{"compound": "zinc-blende ZnSe", "method": "DFT (PBEsol)", "remark": "without LO-TO splitting", "top optical phonon [cm-1]": 209, "expt.": "highest zone-centre phonon 205 cm⁻¹ (zinc blende, powder, 300 K, Raman scattering)"}
{"compound": "niningerite (MgS)", "system": "under 15 GPa pressure", "method": "DFT (PBE)", "remark": "without LO-TO splitting", "top optical phonon [cm-1]": 328, "expt.": "MgS (Fm-3m) at ambient pressure: highest zone-centre phonon 240 cm⁻¹ (infrared spectroscopy)"}